Computed values

| Formula | Symmetry | Case | observed | Functional | Remark | Result |
|---|---|---|---|---|---|---|
| Pt3In | Pm-3m | with the lattice vectors of Cd3In | - | SevenNet-0 (machine-learned potential) | - | c11 11.71 GPa; c12 -0.34 GPa; c44 -15.05 GPa |
| SnMoS4 | P-6m2 | - | - | PBE+D3(BJ) | doubtful: the cell is unstable against strain in DFT | c11 183.9 GPa; c12 57.35 GPa; c13 9.56 GPa; c33 50.35 GPa; c44 -11.80 GPa |
| KCu2BN2 | I4/mmm | - | - | DFT-LDA | doubtful: the cell is unstable against strain in DFT | c11 93.04 GPa; c12 145.1 GPa; c13 105.8 GPa; c33 198.4 GPa; c44 24.95 GPa |
| TlGaSSe | R3m | - | - | SevenNet-l3i5 (machine-learned potential) | - | c11 44.43 GPa; c12 69.88 GPa; c13 26.98 GPa; c33 56.71 GPa; c44 13.61 GPa |
| LiNa3O2 | R-3m | - | - | GGA-PBEsol | - | c11 50.11 GPa; c12 24.11 GPa; c13 27.54 GPa; c33 52.59 GPa; c44 1.91 GPa |
| MgHgSe2 | R-3m | - | - | vdW-DF-cx | - | c11 92.24 GPa; c12 61.85 GPa; c13 51.82 GPa; c33 106.3 GPa; c44 -543.8 GPa |
| RbTlTe2 | P6_3/mmc | - | - | PET-OMat-S (machine-learned potential) | - | c11 -13.45 GPa; c12 63.95 GPa; c13 14.50 GPa; c33 36.24 GPa; c44 4.86 GPa |
| SnO2 | P4_2/nmc | - | - | rigid-ion Morse (force field) | doubtful: the cell is unstable against strain in DFT | c11 322.9 GPa; c12 210.7 GPa; c13 23.69 GPa; c33 170.6 GPa; c44 -14.41 GPa |
| face-centered cubic Ta | - | - | - | GGA-PBE | doubtful: the cell is unstable against strain in DFT | c11 107.9 GPa; c12 231.6 GPa; c44 63.26 GPa |
| face-centered cubic Pd | - | - | C11 234.1 GPa (0 K, adiabatic), C12 176 GPa (single crystal, 300 K), C44 70.8 GPa (fcc, single crystal) | GFN1-xTB (tight binding) | - | c11 149.6 GPa; c12 151.3 GPa; c44 17.17 GPa |
| RuWNiAl | F-43m | - | - | PET-OMat-S (machine-learned potential) | doubtful: the cell is unstable against strain in DFT | c11 177.3 GPa; c12 239.2 GPa; c44 124.8 GPa |
| Al2NP | P-3m1 | - | - | PET-OMat-S (machine-learned potential) | - | c11 171.7 GPa; c12 97.48 GPa; c13 80.74 GPa; c33 315.2 GPa; c44 29.90 GPa |